Calculated properties

At the BEEF-vdW, with its ensemble's spread level, GdNi [Cmcm] shows an energy of formation of -0.43 eV/atom. Measurements on it find a formation enthalpy of -60 kJ/mol, or -0.31 eV per atom (by direct synthesis calorimetry). At the DFT (r2SCAN) level, inverse spinel CoGa<sub>2</sub>O<sub>4</sub> [Imma] shows a lattice constant a of 5.783 Å, a lattice constant b of 5.934 Å and a lattice constant c of 8.371 Å. At the G0W0@r2SCAN level, Ba<sub>2</sub>SmInSe<sub>5</sub> [Cmc2<sub>1</sub>] (geometry optimized at the r²SCAN+rVV10 level) (remark: 4f levels left out) shows a calculated band gap of 2.43 eV. According to optB86b-vdW, defect pyrochlore AgSbO<sub>3</sub> has a lattice constant a of 10.355 Å. In the lab, it shows a = 10.32 Å (pyrochlore type, X-ray powder diffraction). According to B3LYP, C15 GdRh<sub>2</sub> has an energy of formation of -0.89 eV/atom. In the lab, GdRh2 (Fd-3m) shows a formation enthalpy of -196 kJ/mol (give or take 0.017, by direct synthesis calorimetry). According to r2SCANh, half-Heusler LiCdP has a volume of 18.8 Å³/atom. According to DFT (r2SCAN), chalcopyrite ZnSnP<sub>2</sub> [I-42d] has an electronic permittivity of 10.6. In the lab, it shows an electronic permittivity of 8.08 (chalcopyrite, 300 K). According to rev-vdW-DF2, body-centered cubic Ba has an elastic constant C33 of 12.5 GPa, an elastic constant C44 of 11.0 GPa and an elastic constant C66 of 11.0 GPa. In the lab, it shows a C44 of 9.5 GPa (300 K, inelastic neutron scattering). According to DFT (PBEsol), Fe2P-type Pt<sub>2</sub>Ge has a volume of 15.2 Å³/atom. At the r2SCAN+rVV10 level, strontianite (SrCO<sub>3</sub>) [Pnma] shows a volume of 12.7 Å³/atom. In experiments on it, the volume is 12.95 Å³/atom (diffraction). At the HSE06+D3 level, delafossite CoPdO2 [R-3m] shows an energy of formation of -1.03 eV/atom. According to vdW-DF2, Cd2SiO4 [Fddd] has a lattice constant a of 6.185 Å, a lattice constant b of 10.149 Å and a lattice constant c of 12.136 Å. In experiments on it, a = 6.011 Å (single crystal, single-crystal X-ray diffraction, on the paper's own axes). At the RPBE level, hexagonal Mn3Ge [P63/mmc] shows an energy of formation of -0.10 eV/atom. According to OFR2, perovskite NaMgF<sub>3</sub> [Pnma] has a volume of 11.0 Å³/atom. As measured, it has a volume of 11.18 Å³/atom (150 K, diffraction). At the PBE+D3 level, rock-salt NaF [Fm-3m] shows an electronic permittivity of 1.87. When it is measured, the electronic permittivity is 1.74 (NaCl structure, square of refractive index). According to optB88-vdW, Li<sub>2</sub>SiO<sub>3</sub> [Cmc2<sub>1</sub>] has an energy of formation of -2.74 eV/atom. Experimentally, it has a formation enthalpy of -1648.1 kJ/mol (298 K).